Calculated properties

| Compound | Symmetry | Case | Functional | Remark | Result | expt. |
|---|---|---|---|---|---|---|
| CaBeGe | P6̄m2, hexagonal | - | r²SCAN | - | density ρ 3.46 g/cc; decomposition energy (negative if stable) 34 meV/atom; atomisation energy per atom 3.73 eV per atom; density of states at the Fermi energy 0.34 per eV per atom | - |
| ottemannite tin sesquisulfide | Pnma, orthorhombic | - | strained cells' stresses (r2SCAN+rVV10) | - | longitudinal modulus used as AMSET input 56 GPa | - |
| AgMg₂InTe₄ | I4̄2m, tetragonal | - | Boltzmann equation in r2SCAN+rVV10 | - | wave-like tunneling fraction of the lattice thermal conductivity at 300 K from r2SCAN with van der Waals corrections 2.87 %; r2SCAN Boltzmann-transport lattice thermal conductivity anisotropy (highest/lowest direction) at 300 K 1.07; worst-direction phonon thermal conductivity kph at 300 K (Boltzmann transport, r2SCAN) 2.37 W/(m·K); average frequency-normalised phonon broadening at 300 K from r2SCAN including dispersion interactions 1.7 %; average lattice thermal conductivity at 300 K from the Boltzmann transport equation with r2SCAN 2.47 W/(m·K) | - |
| Y₂ScN₃ | P3̄m1, trigonal | start: r²SCAN, carriers: electrons | G0W0 from r2SCAN, with spin-orbit coupling where it matters, averaged at 300 K | - | average electron effective mass (G0W0) 0.24 m₀ | - |
| InSbTe3 | R3m | - | r2SCAN+rVV10 | - | enthalpy of formation -0.23 eV per atom | - |
| NaHg₂O₂I | P6₂22, hexagonal | - | HSE | - | computed direct band gap 2.70 eV; bandgap calculated with spin–orbit coupling (SOC) 2.32 eV | - |
| Hf₃Al₃N | Fd3̄m, cubic | - | r²SCAN | - | cutoff MFP giving half of the total lattice thermal conductivity at 300 K by the BTE with the r2SCAN meta-GGA 59.5 nm; four-phonon scattering fraction for heat-carrying modes at 300 K from the Boltzmann transport equation with r2SCAN 2.8 % | - |
| Al₄SiC₄ | P6₃mc, hexagonal | - | vdW-DF-cx | - | density ρ 3.00 g/cc; decomposition energy (negative if stable) 49 meV/atom | density = 3.03 g/cm³ (hexagonal) |
| CoPd2F9 | P-3 | - | HSE | - | computed direct band gap 1.80 eV | - |
| orthorhombic MgGeN2 | Pna21 | - | r²SCAN | without LO-TO splitting | top zone-centre optical mode 793 cm^-1 | - |
| Ga₄GeSb₂Te | I4̄2m, tetragonal | - | r2SCAN+rVV10 | - | highest principal lattice thermal conductivity (LTC) at 300 K from an r2SCAN phonon BTE calculation 14.01 W/(m·K) | - |
| SrSnP | P4/nmm | - | HSE06, intrinsic part, bands filled at 300 K | - | σSH (HSE06) 33 ħ/e S/cm; HSE06 spin Hall conductivity with spin polarization parallel to the spin current 37 ħ/e S/cm | - |
| Li₂HfWO₆ | R3, rhombohedral | - | r²SCAN | - | highest principal lattice thermal conductivity (LTC) at 300 K from an r2SCAN phonon BTE calculation 5.80 W/(m·K) | - |
| MgS | F-43m | temperature: 300, grain: 20, mass of: Mg, mass: 65.4 | Boltzmann equation in r2SCAN, with Mg's mass set to 65.4 | - | average lattice thermal conductivity at 300 K for a grain size of 20 nm (BTE, r2SCAN, atomic mass of one element modified) 5.60 W/(m·K) | - |
| AgTaWO₆ (011) | Ima2, orthorhombic | - | r2SCAN+rVV10 | perhaps lowered by a distortion | surface energy 0.99 J m⁻² | - |
| Sc₄PtGa₃ | Im3̄m, cubic | - | r²SCAN | - | mean imaginary relative permittivity ε″ due to interband transitions in the 800–2500 nm range 39.2; mean absorption cross section per unit volume of a small sphere in water at wavelengths from 700 to 1350 nm 5.7 μm² per μm³; mean absorption cross section per unit volume of a small sphere in water at wavelengths from 400 to 700 nm 15.0 μm² per μm³ | - |
| La₂PSe | R3̄m, rhombohedral | - | r2SCAN, from the optical spectrum | - | ħω_p (Drude) 4.01 eV | - |
| ZrPdGe | Pnma, orthorhombic | - | G0W0 from r2SCAN | - | hot-electron lifetime at 2 eV (G0W0) 8.0 fs; G0W0 electron inelastic scattering length at 2 eV 2.0 nm; G0W0 electron inelastic scattering length at 5 eV 0.5 nm; quasihole lifetime at 2 eV from one-shot GW 7.9 fs; G0W0 hole inelastic mean free path at 2 eV 2.4 nm | - |
| Sc2Te3 | C2/m | - | r2SCAN+rVV10 | - | enthalpy of formation -1.44 eV per atom | - |
| Zr₃ZnO | Cmcm, orthorhombic | - | r²SCAN | - | magnetization M 0.00 Bohr magnetons per atom | - |
| VSbO₅ | Cc, monoclinic | - | r2SCANh | - | computed direct band gap 3.48 eV; density ρ 4.35 g/cc; decomposition energy (negative if stable) 208 meV/atom | - |
| Li₂Sr₂Ge₃ | Cmcm, orthorhombic | - | r2SCAN+rVV10 | - | average volume per atom 23.1 Å^3/atom | - |
| Ga8SbAs7 | F-43m | temperature: 300, mass of: Sb, mass: 209.0 | Boltzmann equation in r2SCAN, with Sb's mass set to 209 | - | orientation-averaged phonon thermal conductivity at 300 K from the Boltzmann transport equation using r²SCAN and a modified mass for one element 21.77 W/(m·K); lattice thermal conductivity along the most conductive direction at 300 K (BTE, r2SCAN, atomic mass of one element changed) 21.77 W/(m·K); lattice thermal conductivity along the least conductive direction at 300 K (BTE, r2SCAN, one element's atomic mass modified) 21.77 W/(m·K); κ_lat anisotropy ratio (max/min) at 300 K from the r2SCAN phonon BTE with mass substitution on a single element 1.00; direction-averaged κL at 300 K without isotope scattering (r2SCAN phonon BTE, modified atomic mass for one element) 22.26 W/(m·K); mean relative phonon linewidth at 300 K (BTE, r2SCAN, one element's mass changed) 0.49 % | - |
| Ag₂HgGeSe₄ | I4̄2m, tetragonal | - | r2SCANh | - | computed Eg 0.50 eV | - |
| Al2PN | P-3m1 | - | r²SCAN | - | computed Eg 2.40 eV | - |
| HoY₇O₁₂ | I2₁2₁2₁, orthorhombic | - | r²SCAN | - | modulus of rigidity 67 GPa; elastic modulus (E) 174 GPa | - |
| Ni3Sb | Pmmn | - | revTPSS | - | average volume per atom 12.4 Å^3/atom | volume = 13.02 Å³/atom (diffraction) |
| Ti4AlN2 | Cmcm | - | r²SCAN | - | density ρ 4.67 g/cc; decomposition energy (negative if stable) 73 meV/atom; atomisation energy per atom 5.85 eV per atom; density of states at the Fermi energy 0.46 per eV per atom | - |
| aragonite-type barium carbonate | - | - | HSE | - | average volume per atom 15.4 Å^3/atom | volume = 15.23 Å³/atom (diffraction) |
| Ti₄C₃ | C2/m, monoclinic | - | r²SCAN | - | average volume per atom 11.5 Å^3/atom | - |
| MgCd₄S₅ | I4̄, tetragonal | - | r2SCAN+rVV10 | - | density ρ 4.30 g/cc; decomposition energy (negative if stable) 14 meV/atom; atomisation energy per atom 3.21 eV per atom | - |
| Pd₂Ag₂Zn | I4/mmm, tetragonal | - | r²SCAN | - | ratio of the second-largest to the largest principal plasma energy 0.98; planar-surface αs 31 %; luminous transmittance in daylight (10 nm film) 32 %; LSPR quality factor −ε′/ε″ (λ = 633 nm) 0.48; optical reflectance for 633 nm light 60 %; variation of reflectance R with polarisation at 633 nm 5 points | - |